Simulation summary

1. Sc3RuAg2 (space group P4/mmm): PBEsol (remark: without LO-TO splitting) maximum zone-center phonon frequency (no LO-TO splitting) 291 cm⁻¹
2. PbMn3 (space group Fm-3m, no. 225): r2SCAN (remark: not the ground state; without LO-TO splitting) maximum zone-center phonon frequency (no LO-TO splitting) 171 cm⁻¹
3. ZnCoRuTa (space group F-43m, no. 216): PBEsol (remark: without LO-TO splitting) maximum zone-center phonon frequency (no LO-TO splitting) 237 cm⁻¹
4. MgNaBN2 (space group I-4m2, no. 119): BLYP (remark: without LO-TO splitting) maximum zone-center phonon frequency (no LO-TO splitting) 1640 cm⁻¹
5. Nb3Te4 (space group P6_3/m, no. 176): PET-MAD-S 1.6 (machine-learned potential) (remark: without LO-TO splitting) maximum zone-center phonon frequency (no LO-TO splitting) 243 cm⁻¹
6. YLiSe2 (space group I4_1/amd, no. 141), keeping the LiYS2 lattice: PBEsol (remark: without LO-TO splitting) maximum zone-center phonon frequency (no LO-TO splitting) 258 cm⁻¹
7. WNb2CN2 (space group Amm2, no. 38), +1.5% shear deformation between [010] and [001]: PBEsol (remark: without LO-TO splitting) maximum zone-center phonon frequency (no LO-TO splitting) 637 cm⁻¹
8. Ga2SSe2 (space group Imm2, no. 44): PET-OMat-S (machine-learned potential) (remark: without LO-TO splitting) maximum zone-center phonon frequency (no LO-TO splitting) 366 cm⁻¹
9. Ni3Nb2Mg (space group P4/mmm, no. 123), +0.8% isotropic strain within the (001) plane: HSE06 (remark: without LO-TO splitting) maximum zone-center phonon frequency (no LO-TO splitting) 281 cm⁻¹
10. Au2Zr8InMg (space group I4/mmm, no. 139): MACE-MPA-0 (machine-learned potential) (remark: without LO-TO splitting) maximum zone-center phonon frequency (no LO-TO splitting) 245 cm⁻¹
11. NiSc2La (space group P4/mmm, no. 123): PET-OMat-S (machine-learned potential) (remark: without LO-TO splitting) maximum zone-center phonon frequency (no LO-TO splitting) 223 cm⁻¹
12. BiAuOSe (space group Cmme, no. 67): LDA (remark: without LO-TO splitting) maximum zone-center phonon frequency (no LO-TO splitting) 416 cm⁻¹
13. Hg5S4Te (space group I-4, no. 82): PBEsol (remark: without LO-TO splitting) maximum zone-center phonon frequency (no LO-TO splitting) 272 cm⁻¹
14. TlPbI3 (space group R-3): r2SCAN (remark: without LO-TO splitting) maximum zone-center phonon frequency (no LO-TO splitting) 94 cm⁻¹
15. AlCo2Si (space group Fm-3m, no. 225), +1.6% isotropic strain within the (110) plane: vdW-DF2 (remark: without LO-TO splitting) maximum zone-center phonon frequency (no LO-TO splitting) 328 cm⁻¹
16. PbAg2SrS4 (space group I222, no. 23), keeping the SrAg2GeS4 lattice: PET-OMat-S (machine-learned potential) (remark: without LO-TO splitting) maximum zone-center phonon frequency (no LO-TO splitting) 319 cm⁻¹
17. GaIn6SbAs6 (space group R3m, no. 160): PET-OMAD-S (machine-learned potential) (remark: without LO-TO splitting) maximum zone-center phonon frequency (no LO-TO splitting) 241 cm⁻¹
18. D03 triiron silicide: AM05 (remark: without LO-TO splitting) maximum zone-center phonon frequency (no LO-TO splitting) 359 cm⁻¹
19. AcInSe2 (space group R-3m): r2SCAN (remark: without LO-TO splitting) maximum zone-center phonon frequency (no LO-TO splitting) 138 cm⁻¹
20. Cd2ZnSTe2 (space group P3m1, no. 156): N12 (remark: without LO-TO splitting) maximum zone-center phonon frequency (no LO-TO splitting) 274 cm⁻¹
21. Zr2PdAs3 (space group P-4m2): PET-MAD-S 1.6 (machine-learned potential) (remark: without LO-TO splitting) maximum zone-center phonon frequency (no LO-TO splitting) 228 cm⁻¹
22. SnB2TiO6 (space group R-3, no. 148): HSE06 (remark: without LO-TO splitting) maximum zone-center phonon frequency (no LO-TO splitting) 1244 cm⁻¹
23. lanthanum oxide (La2O3) (space group Pnma, no. 62): PBEsol (remark: without LO-TO splitting) maximum zone-center phonon frequency (no LO-TO splitting) 529 cm⁻¹; vs observed: La2O3 (P-3m1): highest zone-centre phonon 408 cm⁻¹ (single crystal, Raman spectroscopy)
24. CuSr2O2F2 (space group I4/mmm, no. 139): HSE06 (remark: without LO-TO splitting) maximum zone-center phonon frequency (no LO-TO splitting) 610 cm⁻¹
25. NaK3N4Br2 (space group Cm, no. 8), keeping the K3NaN4Cl2 lattice: PET-MAD-S 1.6 (machine-learned potential) (remark: without LO-TO splitting) maximum zone-center phonon frequency (no LO-TO splitting) 1931 cm⁻¹
26. TaCs2SBr5 (space group I4mm, no. 107): r2SCAN (remark: without LO-TO splitting) maximum zone-center phonon frequency (no LO-TO splitting) 474 cm⁻¹
27. TiZrCa2O6 (space group C2/m, no. 12): SevenNet-l3i5 (machine-learned potential) (remark: without LO-TO splitting) maximum zone-center phonon frequency (no LO-TO splitting) 776 cm⁻¹
28. Cd2SeTe (space group R-3m): PET-OMat-S (machine-learned potential) (remark: without LO-TO splitting) maximum zone-center phonon frequency (no LO-TO splitting) 139 cm⁻¹
29. In2Sb (space group C2/m): r2SCAN (remark: without LO-TO splitting) maximum zone-center phonon frequency (no LO-TO splitting) 117 cm⁻¹
30. CoLaPoO6 (space group P312, no. 149), ε_biax = +4.5% in the (0001) plane, all other strains zero: r2SCAN (remark: without LO-TO splitting) maximum zone-center phonon frequency (no LO-TO splitting) 601 cm⁻¹
31. LiMgPdSn-type CoFeCrGe: r2SCAN (remark: without LO-TO splitting) maximum zone-center phonon frequency (no LO-TO splitting) 273 cm⁻¹
32. B20 AlPt, ε_biax = +1.6% in the (111) plane, all other strains zero: CHGNet 0.3.0 (machine-learned potential) (remark: without LO-TO splitting) maximum zone-center phonon frequency (no LO-TO splitting) 266 cm⁻¹